Computed values

HSE06 hybrid DFT predicts that hexagonal Hf₂GaN (#194) has a density ρ of 11.83 g/cm³ and a ΔE vs. competing phases of 26 meV/atom.
r2SCAN meta-GGA predicts that triclinic Ga₁₄AlVO₂₄ (#1) has an elastic shear modulus of 79 GPa and an E-modulus of 206 GPa.
r2SCAN meta-GGA predicts that a (0001) slab of alpha-titanium (slab: large) has a F adsorption energy (r2SCAN) of -3.159 eV.
the study of doping limits (r²SCAN+rVV10, against HSE06's band edges) predicts that chalcopyrite lithium indium telluride has an n-type pinning energy below the CBM of 0.47 eV.
r2SCAN meta-GGA gives a (100) slab of orthorhombic BiMg₂O₄ (#17) (remark: may be polar) a surface energy σ of 0.9 J m⁻².
HSE06 hybrid DFT predicts that rhombohedral Sr₄MoO₆ (#167) has a calculated smallest direct gap of 1.79 eV and a calculated band gap including spin-orbit coupling of 1.77 eV.
r²SCAN+rVV10 gives trigonal Mg₄CdTe₅ (#156) a formation enthalpy of -0.9 eV atom⁻¹.
r2SCAN meta-GGA predicts that tetragonal KMgSb (#129) has a V/N of 32 A^3/atom. In experiments on it, the volume is 31.65 Å³/atom (diffraction).
r2SCAN meta-GGA gives triclinic Hg₁₅Cd₁₆MnO₁₆Se₁₆ (#1) (remark: the magnetic order is undecided) a site magnetic moment (max.) of 3.81 μB, a saturation magnetisation μ_0M_s of 0.04 T, an abs((N_↑ − N_↓)/(N_↑ + N_↓)) at E_F of 79 % and a FM stabilisation energy against the most favourable competing order of -1 meV per magnetic atom.
r2SCAN meta-GGA predicts that CoIr3 (P4/mmm) has a magnetization M of 0.5 μ_B/atom.
r2SCAN meta-GGA gives monoclinic Ba₆Si₂O (#14) a formation enthalpy of -0.9 eV atom⁻¹.
r2SCAN meta-GGA gives NiFeS4 (P21/c) a density ρ of 4.73 g/cm³, a ΔE vs. competing phases of 15 meV/atom and an E_coh of 3.96 eV atom⁻¹.
r²SCAN+rVV10 predicts that tetragonal Ca₄P₂O (#139) has a V/N of 21 A^3/atom.
r2SCAN meta-GGA gives rhombohedral Y₄CN (#166) a calculated E_g of 0.0 eV.
HSE06 hybrid DFT gives triclinic Ag₂CdSiTeSe₃ (#1) a calculated smallest direct gap of 1.76 eV and a calculated band gap including spin-orbit coupling of 1.63 eV.
HSE06 hybrid DFT gives cubic lanthanum gallium garnet (#230) a calculated smallest direct gap of 4.77 eV, a calculated band gap including spin-orbit coupling of 4.76 eV, a density ρ of 6.28 g/cm³ and a ΔE vs. competing phases of -10 meV/atom.
r²SCAN+U gives a neutral missing vanadium atom (Va_V) in orthorhombic ScVO₃ (#73) (V-rich) a ΔE_f of 4.2 eV.
r2SCAN meta-GGA predicts that MnP-type ruthenium monophosphide has a formation enthalpy of -0.6 eV atom⁻¹.
HSE06 hybrid DFT gives Tl2CdSnS4 (I-42m) a calculated smallest direct gap of 1.45 eV and a calculated band gap including spin-orbit coupling of 1.22 eV.
r²SCAN+U predicts that monoclinic Bi₂Mn₁₃Ga₄Si₂O₂₈ (#12) has a V/N of 12 A^3/atom.
r2SCAN meta-GGA predicts that hexagonal GaHf₃N₂ (#194) has a density ρ of 12.44 g/cm³, a ΔE vs. competing phases of 52 meV/atom, an E_coh of 6.68 eV atom⁻¹ and an electronic density of states at the Fermi level N(E_F) of 0.36 per eV per atom.
r²SCAN+U gives monoclinic Y₂VO₅ (#15) a compression modulus of 96 GPa.
r2SCAN meta-GGA predicts that Y3Ni3Si (C2/m) has a calculated E_g of 0.0 eV.
r2SCAN meta-GGA predicts that a (111) slab of cubic indium (#225) has a WF of 3.9 eV. Experiment gives In (tetragonal, In type, I4/mmm) a work function of 4.08 eV.